| crystal | space group | system | lab value | functional | result |
|---|---|---|---|---|---|
| TaWMo | I4mm | - | - | revPBE | N(E) within ~0.2 eV of E_F 0.377 states/eV per atom; Fermi-surface average of v_F 8.221 10⁵ m/s |
| TaNbGe | P3m1 | - | - | WC | N(E) within ~0.2 eV of E_F 0.519 states/eV per atom; Fermi-surface average of v_F 4.301 10⁵ m/s |
| PtCu₂Al | P-3m1 | - | - | PBEsol | N(E) within ~0.2 eV of E_F 0.419 states/eV per atom; Fermi-surface average of v_F 6.053 10⁵ m/s; Hill shear modulus 69.42 GPa; Young's modulus (Voigt–Reuss–Hill average) 183.8 GPa; second-order elastic constant C11 270.9 GPa; second-order elastic constant C12 134.5 GPa |
| TaMo2 | P-3m1 | - | - | LDA | N(E) within ~0.2 eV of E_F 0.501 states/eV per atom; Fermi-surface average of v_F 7.576 10⁵ m/s |
| C15 HfW₂ | - | ε = +1% along [111], all other strain components zero | - | optB88-vdW | N(E) within ~0.2 eV of E_F 0.434 states/eV per atom |
| fcc aluminum | - | ε_[001] = -1%, uniaxial | unstrained Al (Fm-3m): plasma energy 14.76 eV (Drude parameter), plasma energy 12.5 eV (298 K, intraband Drude strength, optical), plasma energy 15 eV, product of resistivity and mean free path 7.6 10⁻¹⁶ Ω m² (single crystal, by Fuchs' model, residual resistivity against thickness) | r2SCAN | N(E) within ~0.2 eV of E_F 0.362 states/eV per atom; Fermi-surface average of v_F 14.96 10⁵ m/s; ħω_p (directional average) 12.33 eV; intraband plasma frequency ω_p (E ∥ ab) 12.38 eV; Drude plasma energy ħω_p along the c axis 12.23 eV; directionally averaged resistivity–mean free path product 5.387 10⁻¹⁶ Ω m² |
| WSiC₂ | P-4m2 | in the unit cell of TiSiC₂ | - | LDA | N(E) within ~0.2 eV of E_F 0.462 states/eV per atom |
| ScNi | Pm-3m | under an applied pressure of 8 GPa | - | LDA | N(E) within ~0.2 eV of E_F 0.593 states/eV per atom; Fermi-surface average of v_F 6.440 10⁵ m/s |
| Y₂C (diyttrium carbide) | R-3m | - | - | PBE | N(E) within ~0.2 eV of E_F 0.913 states/eV per atom; Fermi-surface average of v_F 2.185 10⁵ m/s |
| SrCd₂Ga₂ | I4/mmm | - | - | r2SCAN | N(E) within ~0.2 eV of E_F 0.325 states/eV per atom |
| Heusler ZrNi₂Sn | - | - | Debye temperature 318 K (calorimetric, low-temperature specific heat) | PBEsol | N(E) within ~0.2 eV of E_F 0.574 states/eV per atom; Fermi-surface average of v_F 3.774 10⁵ m/s; ν_VRH 0.355; longitudinal sound speed in the polycrystalline material 5.118 km s⁻¹; polycrystalline transverse sound velocity 2.426 km s⁻¹; Debye temperature derived from elastic moduli 328.7 K |
| rutile ruthenium dioxide | - | - | - | LDA | N(E) within ~0.2 eV of E_F 0.545 states/eV per atom |